First-principles data

We ran PET-MAD-S 1.6 (machine-learned potential) on Cd2Mg2S2SeTe (P4/mmm) and found that its volume per atom is 22.1 A^3/atom.
We ran DFT-PBEsol on AgBi2ClS3 (P2_1/m) ((001) plane strained biaxially by -2%) and found that its unit cell dimension a is 7.490 Å, its cell length b is 3.888 Å, its length of lattice vector c is 10.93 Å, its crystallographic density D_x is 7.040 g/cm³, its mean nearest-neighbour (NN) spacing is 2.701 Å and its minimum distance from Bi to its nearest neighbors is 2.618 Å. When AgBi2ClS3 (P21/m) is measured, a = 7.765, b = 3.999, c = 10.829 Å (X-ray diffraction, on the paper's own axes).
When BCaCo3Cu (P6/mmm) is calculated with r2SCAN+SOC, the calculated E_g is 0.00 eV.
When GePbSn2 (P-6m2) ((10-10) plane strained biaxially by +1.6%) is calculated with DFT-r2SCAN, the volume per atom is 34.2 A^3/atom.
We ran r2SCAN+D3(BJ) on Br4C6O6Ru2 (C2/m) (at 4 GPa) and found that its volume per atom is 16.3 A^3/atom.
We ran DFT-r2SCAN on KYHfTiO6 (F-43m) (at 2 GPa) and found that its calculated minimum direct energy gap is 2.772 eV.
We ran SG4 on stannic oxide (P2_1/c) (remark: doubtful) and found that its hole conductivity effective mass (directional harmonic mean) is 3.390 m_e.
We ran PET-OMat-S (machine-learned potential) on Ga5NPAs3 (P1) (P1 order with 45% unlike pairs) and found that its volume per atom is 20.3 A^3/atom.